First-principles data

Task: estimate the PET-OMat-S (machine-learned potential) result for chromium tantalate (CrTaO4) (Cmmm, orthorhombic) (remark: without LO-TO splitting).
Answer: highest zone-center phonon frequency 791 cm-1

Q: What does r2SCAN give for Pb4TeSSe2 (I4/mmm, tetragonal)?
A: The density is 7.865 g/cm³, the mean distance to the nearest neighbour is 3.037 Å, the lattice constant a is 6.245 Å, the lattice constant c is 12.41 Å, the mean distance from S to its 6 nearest neighbours is 3.055 Å and the mean distance from Te to its 6 nearest neighbours is 3.177 Å.

Q: What does MACE-MPA-0 (machine-learned potential) give for a neutral Pt-on-Mg antisite (next to 4 Li, 1 Ni and 3 Pt) in Li2Mg4PtNi (R-3m) (32-atom cell, from the pure elements)?
A: The formation energy is -0.25 eV.

Task: estimate the PBE+D3(BJ) result for neutral antisite Bi on the Ag sublattice in silver bismuth disulfide (AgBiS2) (R-3m, rhombohedral) (28-atom cell, from the pure elements) (remark: doubtful: it includes the strain energy of another functional's geometry).
Answer: formation energy 0.81 eV

Q: What does PBE give for the (001) surface of tetragonal scheelite BVO (I4_1/a, tetragonal) (8.8 Å film)?
A: The ionization energy is 7.22 eV.

Q: What does PBEsol+D3(BJ) give for the (001) surface of InSe (Pnnm) (6.2 Å film) (remark: doubtful: it includes the strain energy of another functional's geometry)?
A: The surface energy is 0.82 J/m2.

Task: estimate the optB88-vdW result for the (110) surface of herzenbergite (tin(II) sulfide) (7.6 Å film).
Answer: ionization energy 5.21 eV
In the lab, SnS (Pnma) shows an ionisation energy of 4.71 eV (single crystal, 300 K, XPS).

Q: What does PET-OMat-S (machine-learned potential) give for a neutral Ti vacancy in HfTiN (Cmmm) (24-atom cell, from the pure elements)?
A: The formation energy is 3.49 eV.

Task: estimate the r2SCAN+SOC result for the (10-10) surface of Zr2NbC2N (P-3m1) (8.4 Å film).
Answer: work function 3.70 eV

Q: What does vdW-DF-cx give for Ti2Pt2SiGe (P-4m2, tetragonal) (remark: doubtful: it includes the strain energy of another functional's geometry)?
A: The energy of mixing from TiPtGe and TiPtSi in the F-43m structure is -1.484 meV/atom.

Q: What does PBE+D3(BJ) give for a sheet of Ga3Se2S (Cm) (2 layers)?
A: The ionization energy is 5.61 eV.

Task: estimate the PBE result for a neutral C vacancy (site 4 of 4) in ordered Ge1.25Si0.75C (Pm, monoclinic) (24-atom cell).
Answer: mean outward shift of the defect site's first shell of neighbours -0.195 Å and largest shift of a host atom 0.967 Å

Task: estimate the HSEsol result for the (100) surface of Hg2ZnSeTe2 (Imm2, orthorhombic) (8.8 Å film).
Answer: calculated band gap 1.38 eV

Task: estimate the PBEsol result for zinc-blende CdTe (F-43m).
Answer: volume 33.9 Å³/atom
Experimentally, CdTe (F-43m) has a volume of 34.01 Å³/atom (diffraction).

Q: What does non-SCC DFTB+LJ (tight binding) give for the (11-20) surface of w-boron nitride (P6_3mc, hexagonal) (8.9 Å film)?
A: The surface energy is 1.48 J/m2.

Q: What does PBE give for the (010) surface of baddeleyite-type TaNO (10.1 Å film)?
A: The mean distance to the nearest neighbour is 1.991 Å, the distance between the film's outermost nuclei is 9.065 Å and the shortest distance between two atoms is 1.895 Å.

Task: estimate the PBE result for P substituting for S (next to 3 Cd and 1 Mg) in MgCd2S2Se (Cm) (under -2.4% of biaxial strain in the (11-20) plane (on the ordered crystal's own axes), 1 in 8) (remark: doubtful: the moment doesn't fit the electron count, so bands are partly filled on this k-mesh).
Answer: net spin moment of the cell 0.775 μB and largest spin moment on one atom 0.317 μB

Q: What does LDA give for CdCuAl4O8 (F-43m) (remark: doubtful: it includes the strain energy of another functional's geometry)?
A: The energy of mixing from CuAl2O4 and CdAl2O4 in the I41/amd structure is 21.48 meV/atom.

Q: What does PBE+D3(BJ) give for ordered GeAs0.5P0.5 (Cm, monoclinic)?
A: The hole mass (harmonic mean over directions) is 0.309 m_e.

Q: What does PBEsol give for Al2SbAs (P-4m2)?
A: The calculated widest gap near the Fermi level is 0.593 eV and the calculated gap between filled and empty levels is 0.593 eV.

Q: What does PBEsol give for the (11-20) surface of TiCrC2 (R-3m) (4.4 Å film) (remark: doubtful)?
A: The work function is 4.33 eV.

Q: What does r2SCAN give for Au6AsPS6 (R3, rhombohedral) (remark: doubtful: it includes the strain energy of another functional's geometry)?
A: The formation energy is -0.11 eV/atom.

Task: estimate the r2SCAN result for F substituting for O in Li2CuO2 (Immm) (25% F).
Answer: calculated widest gap near the Fermi level 0.749 eV and calculated gap between filled and empty levels 0.101 eV

Q: What does HSEsol give for a neutral Sn-on-Bi antisite in a sheet of SnBiSbTe4 (28-atom cell) (remark: doubtful)?
A: The work function is 5.33 eV.